formula, space group, system, functional, result, experimental value
Ti2W10Al3Cu, Fmm2, biaxially strained by +3% in the (001) plane, r²SCAN, lattice constant a 10.28 Å; lattice constant b 10.29 Å; lattice constant c 9.647 Å; density 13.54 g/cm³; mean distance to the nearest neighbour 2.558 Å; shortest distance from Cu to its first shell of neighbours 2.716 Å, -
HfPt2Se5Te, P3m1, -, r2SCAN+rVV10, lattice constant a 3.758 Å; lattice constant c 17.19 Å; density 8.616 g/cm³; mean distance to the nearest neighbour 2.587 Å; shortest distance from Hf to its first shell of neighbours 2.648 Å; longest distance from Hf to its first shell of neighbours 2.866 Å, -
Pb2ZnSnTe4, P4/mmm, under 1 GPa pressure, r²SCAN, lattice constant a 4.470 Å; lattice constant c 12.46 Å; density 7.397 g/cm³; mean distance to the nearest neighbour 3.009 Å; shortest distance from Pb to its first shell of neighbours 3.043 Å; longest distance from Pb to its first shell of neighbours 3.186 Å, -
C16H8N2, P-1, under 1 GPa pressure, HSE06+D3, lattice constant a 3.727 Å; lattice constant b 8.173 Å; lattice constant c 8.899 Å; density 1.493 g/cm³; mean distance to the nearest neighbour 1.167 Å; shortest distance from N to its first shell of neighbours 1.156 Å, "C16H8N2 (P-1): a = 3.798, b = 8.391, c = 9.099 Å (103 K, X-ray diffraction, on the paper's own axes)"